Simulation summary

GeSi$_3$O$_8$ in C2/m, no. 12 ((100)-plane biaxial strain: +2%, cell clamped out of plane) was studied in HSE06@PBE, where its computed smallest direct gap equals 5.283 eV.

Within DFT-LDA, Ga3AlO6 in Cm is found to have a computed smallest direct gap of 2.711 eV. Experiment gives Al0.5Ga1.5O3 (alloy, monoclinic beta, C2/m) a band gap of 5.15 eV (film, XPS energy loss onset).